Y3LuCo4 (Cm, No. 8), pressurized to 7.5 GPa; r2SCAN meta-GGA; longest distance from Co to its first shell of neighbours 2.207 Å; change in volume -8.054 %
TaW5 (Cmmm); DFT-LDA; volume 15.7 Å³/atom
Au5Pd (P4/mmm, No. 123); WC; density of states within about 0.2 eV of the Fermi level 0.344 states/eV per atom
omega-phase niobium metal; mBEEF; volume 17.9 Å³/atom [measured: Nb (Im-3m): volume 17.98 Å³/atom (diffraction)]
AgPN2 (I-42d, No. 122); LDA+U; hole mass (harmonic mean over directions) 1.265 m_e
CsKScBiTe4 (P2/m, No. 10); r2SCAN meta-GGA; volume 37.1 Å³/atom
Cd2PbZnSe4 (I-42m); HLE17; electron effective mass 0.38 m_e
Hf5ZrGa3N3 (Cm, No. 8); GAM; volume 15.8 Å³/atom